DFT results

Q: What does DFT-r2SCAN give for KNO3 phase IV [Pnma] (remark: without LO-TO splitting)?
A: The highest Γ-point phonon frequency is 1447 cm⁻¹.

Q: What does r²SCAN+U give for O2W [Fm-3m] (remark: without LO-TO splitting)?
A: The highest Γ-point phonon frequency is 625 cm⁻¹.

Q: What does DFT-r2SCAN give for O9Ta3Y [P2_1/m] (remark: has imaginary modes; without LO-TO splitting)?
A: The highest Γ-point phonon frequency is 961 cm⁻¹.

Q: What does r²SCAN+U give for Fe2K3NaO8 [P-3m1] (remark: without LO-TO splitting)?
A: The highest Γ-point phonon frequency is 931 cm⁻¹.

Task: estimate the DFT-r2SCAN result for diopside (CaMgSi2O6) [C2/c] (remark: without LO-TO splitting).
Answer: highest Γ-point phonon frequency 1069 cm⁻¹
In the lab, it shows a highest zone-centre phonon of 1074 cm⁻¹ (powder, FTIR absorption peak).

Q: What does DFT-r2SCAN give for O4Sc2Zn spinel (remark: without LO-TO splitting)?
A: The highest Γ-point phonon frequency is 633 cm⁻¹.

Task: estimate the r²SCAN+rVV10 result for B2F8Ge [C2] (remark: without LO-TO splitting).
Answer: highest Γ-point phonon frequency 1220 cm⁻¹

Q: What does DFT-r2SCAN give for La2O5Se2Ti2 [C2/m] (remark: without LO-TO splitting)?
A: The highest Γ-point phonon frequency is 867 cm⁻¹.

Q: What does r²SCAN+rVV10 give for C5H4CuN3O [Pnma] (remark: without LO-TO splitting)?
A: The highest Γ-point phonon frequency is 3193 cm⁻¹.

Q: What does DFT-r2SCAN give for CGaNb2 MAX phase [P6_3/mmc] (remark: without LO-TO splitting)?
A: The highest Γ-point phonon frequency is 632 cm⁻¹.

Task: estimate the r²SCAN+rVV10 result for HoRbS2 [R-3m] (remark: without LO-TO splitting).
Answer: highest Γ-point phonon frequency 283 cm⁻¹

Q: What does DFT-r2SCAN give for P2S8Zn3 [P-4n2] (remark: without LO-TO splitting)?
A: The highest Γ-point phonon frequency is 621 cm⁻¹.

Q: What does r²SCAN+U give for Ca2BiCrO6 [P21/m] (remark: without LO-TO splitting)?
A: The highest Γ-point phonon frequency is 662 cm⁻¹.

Task: estimate the DFT-r2SCAN result for CaO6SrZr2 [Cmmm] (remark: has imaginary modes; without LO-TO splitting).
Answer: highest Γ-point phonon frequency 767 cm⁻¹

Q: What does DFT-r2SCAN give for beta-Mn-type Al2CMo3 (remark: has imaginary modes; without LO-TO splitting)?
A: The highest Γ-point phonon frequency is 664 cm⁻¹.

Task: estimate the DFT-r2SCAN result for ordered Hf0.5Zr0.5O2 [P2_1] (remark: without LO-TO splitting).
Answer: highest Γ-point phonon frequency 733 cm⁻¹

Task: estimate the r²SCAN+rVV10 result for Cs2S4W [Pnma] (remark: without LO-TO splitting).
Answer: highest Γ-point phonon frequency 492 cm⁻¹

Task: estimate the DFT-r2SCAN result for Ge2O12Y5 [C2/m] (remark: without LO-TO splitting).
Answer: highest Γ-point phonon frequency 681 cm⁻¹

Task: estimate the DFT-r2SCAN result for AlF6LiMg [P321] (remark: without LO-TO splitting).
Answer: highest Γ-point phonon frequency 679 cm⁻¹

Task: estimate the r²SCAN+U result for MnO6TaTi [P4_2nm] (remark: has imaginary modes; without LO-TO splitting).
Answer: highest Γ-point phonon frequency 816 cm⁻¹

Task: estimate the DFT-r2SCAN result for beta-Li3O4P (remark: without LO-TO splitting).
Answer: highest Γ-point phonon frequency 1055 cm⁻¹
Measurements on it find a highest zone-centre phonon of 1093 cm⁻¹ (powder, infrared absorption).

Task: estimate the DFT-r2SCAN result for Ca10O25V6 [P-6] (remark: has imaginary modes; without LO-TO splitting).
Answer: highest Γ-point phonon frequency 956 cm⁻¹

Task: estimate the r²SCAN+U result for MnIn2F6 [P-1] (remark: without LO-TO splitting).
Answer: highest Γ-point phonon frequency 475 cm⁻¹

Q: What does DFT-r2SCAN give for As3Ge2PZn2 [C2] (remark: without LO-TO splitting)?
A: The highest Γ-point phonon frequency is 359 cm⁻¹.

Task: estimate the DFT-r2SCAN result for Ag2ScInS4 [I-4] (remark: without LO-TO splitting).
Answer: highest Γ-point phonon frequency 349 cm⁻¹

Task: estimate the DFT-r2SCAN result for FeIr2 [Cmcm] (remark: without LO-TO splitting).
Answer: highest Γ-point phonon frequency 239 cm⁻¹

Task: estimate the DFT-r2SCAN result for AsO6SbSr [P312] (remark: without LO-TO splitting).
Answer: highest Γ-point phonon frequency 708 cm⁻¹

Q: What does r²SCAN+U give for F2MnO3W [Cmcm] (remark: without LO-TO splitting)?
A: The highest Γ-point phonon frequency is 986 cm⁻¹.

Task: estimate the r²SCAN+rVV10 result for Bi4Te3Se3 [Cm] (remark: without LO-TO splitting).
Answer: highest Γ-point phonon frequency 164 cm⁻¹
Experiment gives Bi2Se1.5Te1.5 (alloy, rhombohedral tetradymite, mixed Se/Te outer layers, R-3m) a highest zone-centre phonon of 160.6 cm⁻¹ (Raman spectroscopy).

Q: What does r²SCAN+rVV10 give for SrAg2(CO3)2 [P-3] (remark: has imaginary modes; without LO-TO splitting)?
A: The highest Γ-point phonon frequency is 1404 cm⁻¹.

Q: What does DFT-r2SCAN give for Be3Cd4O12Si3Te [P-43n] (remark: without LO-TO splitting)?
A: The highest Γ-point phonon frequency is 1022 cm⁻¹.

Q: What does r²SCAN+U give for FeNbNi2O6 [R3] (remark: without LO-TO splitting)?
A: The highest Γ-point phonon frequency is 760 cm⁻¹.